Simulation summary

We ran r²SCAN on AlIrLu(10$\bar{1}$0) surface (#189) (t$_{film}$ = 12.0 Å) and found that its work function is 3.2 eV. We ran TASK on the (010) surface of Mo3Ag (Cmmm) (8.7 Å film) and found that its work function is 4.1 eV. When a sheet of TaSe2 is calculated with r²SCAN, the work function is 5.5 eV. When the (10-11) surface of Zr2C (R-3m) (11.3 Å film) is calculated with PBEsol, the work function is 3.2 eV. When Ni$_2$RhZn$_3$(1 0 1) surface (#123) (t$_{film}$ = 11.0 Å) is calculated with vdW-DF3-opt2, the work function is 4.7 eV. When In$_3$Pt$_2$Y$_2$(0 0 1) surface (#12) (t$_{film}$ = 20.3 Å) is calculated with HSE06, the work function is 4.0 eV. When Ni$_4$P$_2$Zr(0 0 1) surface (#136) (t$_{film}$ = 7.1 Å) is calculated with r²SCAN, the work function is 4.5 eV. We ran PBEsol on GeZr$_2$(10$\bar{1}$0) surface (#189) (t$_{film}$ = 6.4 Å) and found that its work function is 3.8 eV. We ran r²SCAN on Ga$_3$Pt$_2$Sc$_3$(10$\bar{1}$0) surface (#189) (t$_{film}$ = 18.3 Å) and found that its work function is 3.7 eV. We ran r²SCAN on the (110) surface of full-Heusler HfNi2Sn (Fm-3m) (4.4 Å film) and found that its work function is 4.3 eV. When PdSn(10$\bar{1}$0) surface (#194) (t$_{film}$ = 7.1 Å) is calculated with N12, the work function is 3.9 eV. We ran optB88-vdW on an atomically thin sheet of vanadium diselenide (#187) (4 ML) (remark: doubtful) and found that its work function is 5.6 eV. As measured, VSe2 (P-3m1) has a work function of 5 eV (film, 1 layer, 300 K, synchrotron photoemission). We ran r²SCAN on CoCuNi(1 1 0) surface (#99) (t$_{film}$ = 6.9 Å) and found that its work function is 4.5 eV. We ran HSE06 on Al$_5$CoPd$_4$(1 1 0) surface (#123) (t$_{film}$ = 8.5 Å) (remark: doubtful) and found that its work function is 4.8 eV. When a Bi atom occupying a Re lattice site (Bi$_{Re}$) in a sheet of ZrReSe$_4$ (1 in every 6 substituted) is calculated with PBEsol, the work function is 5.3 eV. We ran optPBE-vdW on Hf$_2$Nb$_2$Zn(1 1 0) surface (#139) (t$_{film}$ = 9.4 Å) and found that its work function is 4.6 eV. We ran HSE06 on the (010) surface of Y6Bi5Te (C2/m) (19.8 Å film) and found that its work function is 3.6 eV. When the (100) surface of CuGe2As3 (Imm2) (7.9 Å film) is calculated with TM, the work function is 4.8 eV. When La$_2$MgY(1 0 0) surface (#12) (t$_{film}$ = 13.1 Å) is calculated with r²SCAN, the work function is 3.1 eV. We ran r²SCAN on the (100) surface of Rh3Sn4 (C2/m) (6.3 Å film) and found that its work function is 4.3 eV. We ran LAK on D019 trititanium aluminide(10$\bar{1}$0) surface (t$_{film}$ = 19.7 Å) and found that its work function is 3.6 eV. We ran HSE06 on Al$_4$Cr(1 0 1) surface (#87) (t$_{film}$ = 12.1 Å) (remark: doubtful) and found that its work function is 4.1 eV. When a (10$\bar{1}$0) surface slab of AlTaTi (t ≈ 8 Å, outermost Al atoms replaced with Ga) is calculated with r²SCAN, the work function is 4.0 eV. When Ge$_4$VW(1 1 0) surface (#12) (t$_{film}$ = 9.1 Å) is calculated with PBEsol, the work function is 4.9 eV. We ran HSE06 on Au$_2$Cu$_2$Sn(1 0 0) surface (#127) (t$_{film}$ = 10.4 Å) and found that its work function is 4.6 eV. When the (110) surface of Pd2AuSn4 (C2/m) (11.2 Å film) is calculated with r²SCAN, the work function is 4.5 eV. We ran BEEF-vdW on CoPt$_2$W(1 0 0) surface (#139) (t$_{film}$ = 7.5 Å) and found that its work function is 5.3 eV. We ran r2SCAN+SOC on IrPdSi$_2$(0 1 0) surface (#26) (t$_{film}$ = 6.1 Å) and found that its work function is 4.3 eV. When Al$_2$Ti(0 1 0) surface (#59) (t$_{film}$ = 3.7 Å) is calculated with r²SCAN, the work function is 3.8 eV. When the (001) surface of TaPd2 (I4/mmm) (12.5 Å film) is calculated with LDA, the work function is 5.4 eV. When the (110) surface of SrGaN (P4/nmm) (10.7 Å film) is calculated with HSE06, the work function is 2.9 eV. When Ag$_3$Au$_2$Mg$_2$(0 0 1) surface (#12) (t$_{film}$ = 12.9 Å) is calculated with AM05, the work function is 3.8 eV.